Simulation summary

## CuAu-ordered InGaSb2 (space group P-4m2)
PET-OMat-S (machine-learned potential) results
elastic constant C44: 28.20 GPa
Poisson's ratio (Hill average): 0.270
Vickers hardness (empirical estimate): 3.177 GPa
longitudinal speed of sound in a polycrystal: 3.534 km/s
transverse speed of sound in a polycrystal: 1.983 km/s
elastic Debye temperature: 204.4 K

## trigonal SnGe2C (space group P3m1, trigonal)
vdW-DF results
elastic constant C44: -2.76 GPa

## trigonal PbZrBr6 (space group P312, trigonal)
SevenNet-l3i5+D3(BJ) (machine-learned potential) results
elastic constant C44: 2.99 GPa
Poisson's ratio (Hill average): 0.342

## hexagonal WCoGe (space group P-62m, hexagonal)
SevenNet-0 (machine-learned potential) results
elastic constant C44: 60.89 GPa
Poisson's ratio (Hill average): 0.410
longitudinal speed of sound in a polycrystal: 4.854 km/s
transverse speed of sound in a polycrystal: 1.893 km/s
elastic Debye temperature: 268.0 K

## trigonal TiSn2SSe5 (space group P3m1, trigonal)
PET-OMat-S+D3(BJ) (machine-learned potential) results
elastic constant C44: 10.20 GPa
Poisson's ratio (Hill average): 0.265

## rutile-type zirconium(IV) oxide
rigid-ion Morse (force field) results
elastic constant C44: 119.2 GPa

## NbSiC2 (space group P3m1)
SevenNet-l3i5 (machine-learned potential) results
elastic constant C44: 33.50 GPa
Poisson's ratio (Hill average): 0.366
longitudinal speed of sound in a polycrystal: 7.404 km/s
transverse speed of sound in a polycrystal: 3.407 km/s
elastic Debye temperature: 494.4 K

## iridium (Ir)
GGA-PBE results
elastic constant C44: 252.3 GPa
Poisson's ratio (Hill average): 0.241
longitudinal speed of sound in a polycrystal: 5.412 km/s
transverse speed of sound in a polycrystal: 3.160 km/s
elastic Debye temperature: 427.8 K
experimental value: C44 = 256 GPa (fcc, 298 K), Poisson's ratio = 0.26 (fcc, 298 K, annealed), longitudinal speed of sound = 5380 m/s (fcc, 293 K), transverse speed of sound = 3050 m/s, or 3.05 km/s (fcc), Debye temperature = 420 K (calorimetric, fit of specific heat)